First-principles data

[BEEF-vdW] CsCl-type CsI (space group Pm-3m): bulk modulus = 9 GPa [experimental value: bulk modulus 12.9 GPa (CsCl structure, 298 K, from single-crystal elastic constants)]
[revPBE+D3] orthorhombic Ru2Si3: formation energy from the elements = -0.76 eV per atom
[HSE06+D3] eta-AuSn4 (space group Ccce): average volume per atom = 23.9 Å^3/atom [experimental value: AuSn4 (Aea2): volume 24.84 Å³/atom (diffraction)]
[DFT (LDA)] berthierite (FeSb2S4) (space group Pnma): average volume per atom = 18.4 Å^3/atom [experimental value: volume 21.77 Å³/atom (diffraction)]
[MS2] orthorhombic PdSe2 (remark: without LO-TO splitting): highest phonon wavenumber at q = 0 (without LO–TO splitting) = 270 1/cm [experimental value: highest zone-centre phonon 271.5 cm⁻¹ (orthorhombic puckered pentagonal layered, 300 K, Raman)]
[PBE+D3] In1 Li1 (space group Fd-3m): bulk modulus = 40 GPa [experimental value: bulk modulus 47 GPa]
[SCAN] T′-Nd2CuO4: formation energy from the elements = -2.87 eV per atom
[SCAN] Heusler Pd2ZrAl (space group Fm-3m): average volume per atom = 16.4 Å^3/atom